Calculated properties

DFT-r2SCAN gives Sc5SiS4 (I4/m) a shear modulus of 64 GPa and a Young's modulus of 157 GPa. DFT-HSE06 predicts that rhombohedral Ra₃Y₄O₉ (#155) has a computed band gap of 4.38 eV. r2SCAN+rVV10 predicts that inverse spinel magnesium indium oxide (#74) has a density of 6.07 g/cm³, an energy above competing phases of 38 meV/atom and a cohesive energy of 4.82 eV/atom. DFT-PBEsol gives orthorhombic Sc₃Cu₄Si₄(114) (#71) a surface energy of 1.83 J/m². DFT-r2SCAN gives D019 MoRh₃ a phonon-limited resistivity at 300 K along the best direction in r2SCAN, with any correction for spin-orbit coupling of 19.45 μΩ cm. In experiments on USn3 (Pm-3m), the volume is 24.38 Å³/atom (diffraction). DFT-r2SCAN predicts that USn3 (Pm-3m) has a volume of 25.5 Å³ per atom. DFT-r2SCAN gives monoclinic Al₂Si₂O₇ (#15) a Debye mean of the sound speeds of 5.77 km/s, a highest sound speed in any direction of 10.40 km/s, a lowest sound speed in any direction of 4.49 km/s, an acoustic impedance of a polycrystal of 29.0 MRayl and a least lattice thermal conductivity at 300 K by Cahill's model of 1.56 W/(m K). Boltzmann equation in r2SCAN predicts that rhombohedral Gd₃YO₆ (#148) (remark: without scattering by spins) has a ratio of the lattice thermal conductivity in r2SCAN at 300 K in the best direction to that in the worst of 1.1, a lattice thermal conductivity in r2SCAN at 300 K in the worst direction of 9.52 W/(m K) and a mean lattice thermal conductivity at 300 K by the Boltzmann equation in r2SCAN of 10.13 W/(m K). Boltzmann equation in r2SCAN, with Sr's mass set to 40.1 gives double perovskite Sr₂CaTeO₆ (temperature: 300, mass of: Sr, mass: 40.1) a mean lattice thermal conductivity at 300 K by the Boltzmann equation in r2SCAN, with one element's mass changed of 3.45 W/(m K), a lattice thermal conductivity in its best direction at 300 K by the Boltzmann equation in r2SCAN, with one element's mass changed of 3.73 W/(m K), a lattice thermal conductivity in its worst direction at 300 K by the Boltzmann equation in r2SCAN, with one element's mass changed of 3.26 W/(m K), a ratio of the best direction's lattice thermal conductivity to the worst's at 300 K by the Boltzmann equation in r2SCAN, with one element's mass changed of 1.14, a mean lattice thermal conductivity with one isotope of each element at 300 K by the Boltzmann equation in r2SCAN, with one element's mass changed of 3.46 W/(m K) and a mean width of the phonons, as a share of their frequency, at 300 K by the Boltzmann equation in r2SCAN, with one element's mass changed of 2.45 %. DFT-r2SCAN predicts that orthorhombic Ca₂Pt₃Sn₅ (#36) has a product of λ and the phonons' mean square energy in r2SCAN of 47 meV² and a logarithmic mean energy of the phonons that couple in r2SCAN of 10.6 meV. DFT-r2SCAN gives Nb3Mo (Pm-3m) a computed band gap of 0.00 eV. G0W0@r2SCAN gives hexagonal CrCo₃ (#187) (start: r²SCAN) a quasiparticle weight Z at the Fermi level by G0W0 from r2SCAN of 0.62, a narrowing of the bands at the Fermi level by G0W0 from r2SCAN of 11 % and an occupied bandwidth by G0W0 from r2SCAN of 9.67 eV. DFT-r2SCAN gives trigonal GaGeO₃ (#162) an electronic permittivity of 3.73, a lowest optical vibration at Γ of 143 cm⁻¹, a highest vibration at Γ, with the longitudinal shift of 788 cm⁻¹ and a mean frequency of the polar vibrations of 305 cm⁻¹. anisotropic Eliashberg theory in r2SCAN gives Sc2Cu2Zn15 (R-3m) a superconducting temperature by anisotropic Eliashberg theory in r2SCAN, with any correction for spin-orbit coupling of 0.5 K. r2SCAN+rVV10 gives the (311) surface of PbAl2Br8 (C2/m) a surface energy of 0.15 J/m². DFT-r2SCAN predicts that the (311) facet of magnesioferrite (magnesium ferrite) (remark: may be polar) has a surface energy of 1.36 J/m².